Compound & Space group & System & measured & Functional & Remark & Result \\
\hline
germanium carbide & - & free-standing 2D crystal, bilayer, 0° twist, C atop C & - & rev-vdW-DF2 & - & ionization energy 4.86 eV \\
tin disulfide & - & free-standing 2D crystal, bilayer, parallel stacking, S over Sn & - & DFT-HSE06 & - & ionization energy 7.33 eV \\
CdSe & Fm-3m & - & CdSe (P63mc): volume = 28.05 Å³/atom (diffraction) & CHGNet 0.3.0 (machine-learned potential) & - & volume 24.3 Å³/atom \\
Pb2Sn2TeSSe2 & P4/mmm & 3 + 3 superlattice & - & rev-vdW-DF2 & - & volume 30.3 Å³/atom \\
CoAg & P$\bar{6}$m2, no. 187 & - & - & PBE+D2 & - & N(E) within ~0.4 eV of E$_{F}$ 1.104 states/eV per atom; DOS spin polarization near E$_{F}$ -73.18 %; maximum local spin moment 1.823 Bohr magnetons \\
TaVCo$_{6}$ & Cmmm, no. 65 & 1:1 superlattice & - & PW91 & - & calculated energy gap 0.00 eV \\
Sc$_{2}$InN$_{3}$ & Immm, no. 71 & - & - & WC & doubtful: it includes the strain energy of another functional's geometry & enthalpy of formation -1.27 eV/atom \\
CsRbCa2Y2Te6 & Amm2 & 1 + 1 superlattice & - & DFT-PBE & - & mass density 4.162 g cm⁻³; mean nearest-neighbour distance 3.143 Å; cell parameter a 12.23 Å; lattice parameter b 4.743 Å; lattice constant c 17.08 Å; average distance d$_{avg}$ from Cs to the 13 nearest atoms 4.312 Å \\
InGaPAs & Pmm2 & 1 + 1 superlattice & - & DFT-r2SCAN & - & volume 24.2 Å³/atom \\
cadmium chloride & - & free-standing 2D crystal, bilayer, 0° twist, Cl over deeper-lying Cl & - & r2SCAN+rVV10 & - & ionization energy 8.36 eV \\
LaYBr$_{3}$Cl$_{3}$ & P3, no. 143 & 2:2 superlattice & - & DFT-PBEsol & - & calculated energy gap 3.50 eV \\
TiCrN$_{2}$ & P4/nmm, no. 129 & 2:2 superlattice & - & DFT-PBEsol & not the ground state & volume 8.9 Å³/atom \\
InGaS2 & - & sheet & - & HSE06@PBE & doubtful & electron affinity (EA) 4.27 eV \\
MnFeW$_{2}$Si$_{4}$ & Pmm2, no. 25 & 1:1 superlattice & - & MACE-MPA-0 (machine-learned potential) & - & volume 13.1 Å³/atom \\
Ga2SeS & - & sheet, two layers, parallel, Se over S & - & PBE+D3(BJ) & doubtful & ionization energy 6.09 eV \\
Nb$_{2}$Re & Fmmm, no. 69 & - & - & DFT-PBEsol & - & enthalpy of formation -0.14 eV/atom \\
orthorhombic CoCu₂Pt₂RuTi₂ & #47 & 1/1 superlattice & - & DFT-PBE & - & calculated energy gap 0.00 eV \\
Cu$_{2}$OS & P$\bar{4}$m2, no. 115 & - & - & DFT-PBE & - & N(E) within ~0.4 eV of E$_{F}$ 0.435 states/eV per atom \\
TiSSe & - & free-standing 2D crystal, bilayer, parallel stacking, Se over S & - & vdW-DF-cx & - & calculated energy gap 0.00 eV \\
lanthanum yttrium oxide & P3m1, no. 156 & 1:1 superlattice & - & optB88-vdW & - & calculated energy gap 3.99 eV \\
TiRuRhCo & Pmmm & - & - & DFT-PBEsol & - & N(E) within ~0.4 eV of E$_{F}$ 1.153 states/eV per atom \\
TiMo2RuCN & Pmm2 & 2 + 2 superlattice & - & PET-OMAD-S (machine-learned potential) & - & enthalpy of formation -0.39 eV/atom \\
indium monotelluride & - & free-standing 2D crystal, bilayer, parallel stacking, Te above a hollow site & - & RPBE+D3(BJ) & - & calculated direct band gap 1.112 eV \\
ordered EuS$_{0.5}$Te$_{0.5}$ & P4/mmm, no. 123 & - & - & r2SCAN+rVV10 & - & magnetization M 3.49 Bohr magnetons per atom \\